Ti [Im-3m] was studied in DFT-PBE, where its N(E) within ~0.2 eV of EF equals 2.287 states/eV per atom and its Fermi-surface average of vF equals 2.991 10⁵ m/s. Within DFT-PBE, HfWO4 [Pc] (-2.25% biaxial strain in the (100) plane) is found to have a volume of 11.4 A^3/atom. Within DFT-r2SCAN, Ba2FeSn2O7 [No. 113] is found to have a magnetic moment per atom of 0.00 Bohr magnetons per atom. HfTiS4 [P3m1] was studied in PET-OMat-S+D3(BJ) (machine-learned potential), where its formation energy equals -1.53 eV atom⁻¹. Within PBE+U, Cr4Pb2O9F2 [No. 12] is found to have a cell length a of 14.55 angstrom, a lattice constant b of 3.804 angstrom, a lattice parameter c of 10.21 angstrom and a β (conventional cell) of 132.8 °. AgCuAl2 [P4mm] (+3% uniaxial strain along [100], other dimensions held) was studied in DFT-PBE, where its N(E) within ~0.2 eV of EF equals 0.374 states/eV per atom. Within DFT-HSE06, Mg4V2O9 [P-3c1] is found to have a theoretical Eg^dir of 3.487 eV. ordered In0.75Al0.25P0.75As0.25 [No. 38] (constrained to the In3AlP3Sb lattice) was studied in DFT-PBE, where its ⟨dNN⟩ equals 2.680 angstrom and its average distance from the As site to its 6 nearest neighbors equals 2.871 angstrom. Within DFT-r2SCAN, HfMo5CN5 [No. 156] is found to have a N(E) within ~0.4 eV of EF of 0.396 states/eV per atom. Within DFT (LDA), AgSb3 [No. 221] (remark: doubtful) is found to have a N(E) within ~0.2 eV of EF of 0.616 states/eV per atom and a Fermi-surface average of vF of 6.278 10⁵ m/s. Within DFT-r2SCAN, SbGaS2Te [No. 44] (external pressure of 3 GPa) (remark: doubtful: the gap is so narrow that the bands may be crossed or inverted) is found to have a theoretical Eg^dir of 0.073 eV. In experiments on MoS2 (2H, P63/mmc), the hole mass is 0.8 m_e (in the basal plane, 20 K, ARPES). 3R-moly disulfide was studied in DFT (LDA), where its directionally averaged hole effective mass (harmonic mean) equals 0.697 m₀. Within DFT-r2SCAN, yttrium indate [No. 155] is found to have a lowest zone-centre optic mode frequency (negative when imaginary) of 138.0 cm⁻¹. In experiments on Nb3B4 (Immm), the band gap is 0 eV (metallic, no gap). Within DFT-PBE, Nb3B4 [Immm] is found to have a theoretical VBM–CBM gap of 0.00 eV. KTl2FeF6 [No. 225] was studied in PBE+U, where its magnetic moment per atom equals 0.50 Bohr magnetons per atom. Within r²SCANh, Li4TaBiV2O12 [No. 146] (under biaxial strain of +0.8% in the (0001) plane) is found to have a theoretical VBM–CBM gap of 2.47 eV. In experiments on unstrained Cs3Sb (DO3, Fm-3m), the band gap is 1.6 eV. cubic tricesium antimonide [No. 225] (ε = -3% along [110], all other strain components zero) was studied in HSE06@PBE, where its theoretical VBM–CBM gap equals 1.28 eV. In3GaSb4 [P-43m] was studied in DFT-PBE, where its cell length a equals 6.533 angstrom, its theoretical density equals 5.368 g/cm³ and its ⟨dNN⟩ equals 2.780 angstrom. Within DFT-PBEsol, Sr4As2O [I4/mmm] (-1.5% uniaxial strain along [110]) is found to have a volume of 26.7 A^3/atom. Pt4AgCuIn2 [P4/mmm] was studied in DFT-PBEsol, where its N(E) within ~0.2 eV of EF equals 0.235 states/eV per atom. Within DFT-PBE, ZnTeO4 [No. 13] is found to have an electron band mass of 0.21 m₀. aluminum orthotantalate [No. 36] (external pressure of 5 GPa) was studied in DFT-PBEsol, where its theoretical Eg^dir equals 3.059 eV. Within DFT-r2SCAN, a two-dimensional crystal of BiAsSeTe2 is found to have an electron affinity of 4.45 eV. Within DFT-PBE, Hf2TiC3 [No. 164] (under biaxial strain of -0.75% in the (0001) plane) is found to have a volume of 11.7 A^3/atom. Within DFT (LDA), Li2TaNbO6 [P4/mmm] (remark: doubtful) is found to have a directionally averaged hole effective mass (harmonic mean) of 1.542 m₀. ordered Mo0.4W0.6 [No. 12] (constrained to the Nb2W3 lattice) was studied in DFT-PBEsol, where its N(E) within ~0.2 eV of EF equals 0.508 states/eV per atom. Within rev-vdW-DF2, HfSi5C6 [No. 146] is found to have an electron band mass of 0.45 m₀. Within DFT-PBEsol, PtCo2Ni [No. 156] (uniaxial strain ∥ [1-100]: -1.6%) is found to have a volume of 11.8 A^3/atom. Ni3Si [Pm-3m] (+2.4% biaxial strain in the (111) plane) was studied in PET-OMat-S (machine-learned potential), where its volume equals 11.1 A^3/atom. Within PET-MAD-S 1.6 (machine-learned potential), 2H-SiC [P63mc] (started as wurtzite) is found to have a relative energy E_rel vs. the P63mc (form 1) polymorph of 8.72 meV atom⁻¹. face-centered cubic wolfram was studied in DFT-PBEsol, where its N(E) within ~0.2 eV of EF equals 1.254 states/eV per atom and its Fermi-surface average of vF equals 4.873 10⁵ m/s. SnGeSb2Te5 [R3m] was studied in DFT (LDA), where its formation energy equals -0.12 eV atom⁻¹.